Calculations on the (11-20) surface of Cd4ZnS5 in R3m (6.1 Å film) with HSE yield a calculated band gap E$_{g}$ of 2.82 eV.

With HSE, we obtain for Zr$_{2}$MnCu in P4/mmm a calculated band gap E$_{g}$ of 0.00 eV.

Calculations on La$_{3}$Ni$_{2}$N$_{3}$SbP in Cmcm with vdW-DF2 yield a calculated band gap E$_{g}$ of 0.00 eV.

With HSE, we obtain for the (010) surface of La5YAs6 in C2/m (12.8 Å film) a calculated band gap E$_{g}$ of 0.15 eV.

With HSE, we obtain for the (110) surface of Pb$_{2}$HgO$_{2}$Cl$_{2}$ in C2/m (thickness t = 7.3 Å) a calculated band gap E$_{g}$ of 4.08 eV.

With sX-LDA, we obtain for In$_{2}$GaNSb$_{2}$ in P3m1 a calculated band gap E$_{g}$ of 0.00 eV.

Calculations on BaSrIr$_{2}$O$_{6}$ in P3m1 with GGA-PBEsol yield a calculated band gap E$_{g}$ of 0.00 eV.

With HSE, we obtain for the (110) surface of half-Heusler TiRhSb (thickness t = 10.7 Å) a calculated band gap E$_{g}$ of 0.64 eV.

Calculations on the (100) surface of InGa2As2Sb in Imm2 (4.2 Å film) with GGA-PBEsol yield a calculated band gap E$_{g}$ of 1.25 eV.

Calculations on the (100) surface of Ca$_{3}$Ag$_{2}$ in P4/mbm (thickness t = 4.0 Å) with HSE yield a calculated band gap E$_{g}$ of 0.00 eV.

With vdW-DF-cx, we obtain for FeTa$_{2}$S$_{6}$ in Cm a calculated band gap E$_{g}$ of 1.18 eV.

With vdW-DF-cx, we obtain for α-LaS$_{2}$ a calculated band gap E$_{g}$ of 0.46 eV.

Calculations on the (100) surface of NiBiTe in Pmn2$_{1}$ (thickness t = 11.9 Å) with HSEsol yield a calculated band gap E$_{g}$ of 0.00 eV.

With HSE, we obtain for ScCuOS in P4/nmm a calculated band gap E$_{g}$ of 2.64 eV.

With sX-LDA, we obtain for FrSeO2F in P21/m a calculated band gap E$_{g}$ of 5.08 eV.

With MS-B86bl, we obtain for Ag$_{3}$Au$_{5}$Sn in Imm2 a calculated band gap E$_{g}$ of 0.00 eV.

Calculations on SnSSe in P2/m with HSE06+D3 yield a calculated band gap E$_{g}$ of 1.69 eV. As measured, SnSSe (alloy, P-3m1) has a band gap of 1.59 eV (nanostructure, diffuse reflectance).

With HSE, we obtain for Ba$_{2}$SnTe$_{3}$ in C2/c a calculated band gap E$_{g}$ of 2.28 eV.

With WC, we obtain for CaPb4S5 in Immm a calculated band gap E$_{g}$ of 0.77 eV.

With HSE, we obtain for Ag3ICl2Br6 in C2/m a calculated band gap E$_{g}$ of 1.45 eV.

Calculations on the (110) surface of Ca$_{2}$AuBi in Fm-3m (thickness t = 5.3 Å) with HSE yield a calculated band gap E$_{g}$ of 0.50 eV.

With HISS, we obtain for PdAgZn$_{2}$ in Fm-3m a calculated band gap E$_{g}$ of 0.00 eV.

With r²SCAN, we obtain for TaW$_{3}$B$_{4}$ in Cm a calculated band gap E$_{g}$ of 0.00 eV.

Calculations on the (110) surface of Sc$_{5}$NiAg$_{4}$ in P4/mmm (thickness t = 9.3 Å) with HSE yield a calculated band gap E$_{g}$ of 0.00 eV.

Calculations on Hg4 S1 Se1 Te8 Zn6 in Cm, no. 8 with GGA-PBEsol yield a calculated band gap E$_{g}$ of 0.00 eV.

Calculations on the (10-10) surface of Ti$_{3}$Ir$_{2}$Zn$_{3}$ in P-62m (thickness t = 18.1 Å) with HSE yield a calculated band gap E$_{g}$ of 0.00 eV.

With HISS, we obtain for Cu8Ni4InSn3 in I4mm a calculated band gap E$_{g}$ of 0.00 eV.

With HSE, we obtain for the (010) surface of Bi$_{2}$InO$_{4}$F in C2/m (thickness t = 3.4 Å) a calculated band gap E$_{g}$ of 4.59 eV.

Calculations on NbTeSe in Cm with r2SCAN+D3(BJ) yield a calculated band gap E$_{g}$ of 0.00 eV.

Calculations on TaMo$_{2}$B$_{2}$ in P4/mbm with r²SCAN yield a calculated band gap E$_{g}$ of 0.00 eV.

Calculations on the (001) surface of Ta$_{2}$Cr in I4/mmm (thickness t = 4.8 Å) with GGA-PBEsol yield a calculated band gap E$_{g}$ of 0.00 eV.

Calculations on the (001) surface of AgSbS$_{2}$ in P2/c (thickness t = 5.4 Å) with HSE yield a calculated band gap E$_{g}$ of 1.67 eV. When bulk AgSbS2 (phase not stated) is measured, the band gap is 1.73 eV.